Simulation summary

| compound | space group | case | functional | remark | calculated E_gap [eV] | experimental value |
|---|---|---|---|---|---|---|
| orthorhombic TiSn2GeO8 | Cmm2, No. 35 | cell parameters taken from HfSn2GeO8 | PBE | - | 1.4 | - |
| hexagonal Au2Cu | P63/mmc, No. 194 | - | PBEsol | - | 0.0 | - |
| rhombohedral Ge3N2 | R3m, No. 160 | - | r²SCAN+rVV10 | - | 0.0 | - |
| hcp Mn | P63/mmc, No. 194 | at a pressure of 6 GPa | PBEsol | - | 0.0 | Mn (P4132) at ambient pressure: band gap 0 eV (a metal, no gap) |
| BiOBr | P4/nmm | on the lattice of BiOCl | PBE+D3(BJ) | - | 2.2 | unstrained BiOBr (matlockite (PbFCl type), P4/nmm): band gap 2.8 eV (approximate) |
| rhombohedral Zn3GeO4 | R3m, No. 160 | - | HSE03 | - | 1.1 | - |
| hexagonal ZrMoN2 | P-6m2, No. 187 | uniaxial strain ε = -1% along [1-100] | PBE | - | 0.0 | - |
| tetragonal TiSn3O8 | I-42m, No. 121 | - | HSE06 | - | 3.4 | - |
| tetragonal HfMoC2 | P4/mmm, No. 123 | - | PBEsol | - | 0.0 | - |
| trigonal MgZn5O6 | P3m1, No. 156 | - | LDA | - | 0.9 | - |
| tetragonal HfO2 | P42/nmc, No. 137 | - | HSE06@PBE | - | 6.5 | HfO2 (phase not stated): band gap 5.9 eV |
| trigonal SnCd2SeTe2 | P-3m1, No. 164 | cell parameters taken from SnGe2SeTe2 | LDA | - | 0.0 | - |
| hexagonal SiGe | P-6m2, No. 187 | at a pressure of 0.5 GPa | SCAN | - | 0.3 | Si0.5Ge0.5 (alloy, amorphous): optical gap 1.43 eV (film, hydrogenated a-Si,Ge:H, about 50 at.% Ge, magnetron sputtered, Tauc plot) |
| rhombohedral Li2TaNbO6 | R3, No. 146 | ε = +3.6% along [0001], all other strain components zero | HSE06@PBE | - | 5.4 | - |
| rhombohedral TiCrC2 | R-3m, No. 166 | uniaxial strain ε = -3.6% along [0001] | PBE | - | 0.0 | - |
| rhombohedral NaInO2 | R-3m, No. 166 | biaxial ε_∥ = +2.4%, (0001) plane | HSE06@PBE | - | 3.1 | unstrained NaInO2 (R-3m): band gap 3.9 eV (powder) |
| monoclinic Ti2SiGe | C2/m, No. 12 | - | RPBE | - | 0.0 | - |
| rhombohedral PbHfH6 | R-3m, No. 166 | - | PBE | - | 0.0 | - |
| wurtzite GaN | P63mc | - | GW (G0W0 from PBE) | - | 2.6 | band gap 3.4 eV (wurtzite, at Γ) |
| trigonal CdMn3Te4 | P-3m1, No. 164 | opposite spins on successive (10-10) layers | vdW-DF-C09 | - | 0.0 | - |
| tetragonal BaAg2Se2 | I4/mmm, No. 139 | - | LDA | - | 0.7 | - |
| InGa3O6 | Cm | +4.5% biaxial strain in the (010) plane | HSE06@PBE | - | 2.7 | In0.5Ga1.5O3 (alloy, monoclinic beta-Ga2O3 type (dominant), C2/m): band gap 4.55 eV (film) |
| InAlSb2 | P3m1 | +5.4% shear strain between [11-20] and [0001] | GW (G0W0 from LDA) | - | 0.7 | - |
| Li5AgO2S | P4/mmm | +0.75% uniaxial strain along [100] | PBE0@PBE | - | 4.3 | - |
| GaAl2Sb3 | P3m1 | - | AM05 | - | 0.5 | - |
| rutile MgF2 | P42/mnm | -3.6% biaxial strain in the (001) plane | GW (G0W0 from LDA) | - | 12.0 | unstrained MgF2 (P42/mnm): optical gap 11.8 eV (single crystal, approximate one-photon absorption edge) |
| tetragonal HgCuAs | P4/nmm, No. 129 | - | PBE | - | 0.0 | - |
| monoclinic Ag3PO4 | C2/c, No. 15 | - | PBE | - | 0.5 | - |
| anatase-type SnO2 | - | - | GW (G0W0 from PBE) | - | 3.1 | SnO2 (P42/mnm): band gap 3.47 eV (298 K) |
| orthorhombic Mg3ZnO4 | Cmmm, No. 65 | - | HSE06 | - | 4.9 | - |
| hexagonal AlBNP | P-6m2, No. 187 | uniaxial strain ε = -1% along [11-20] | PBE | doubtful: the gap is so narrow that the bands may be crossed or inverted | 0.1 | - |
| monoclinic Ti2SnO6 | C2, No. 5 | biaxial ε_∥ = -1%, (001) plane | RPBE | - | 3.7 | - |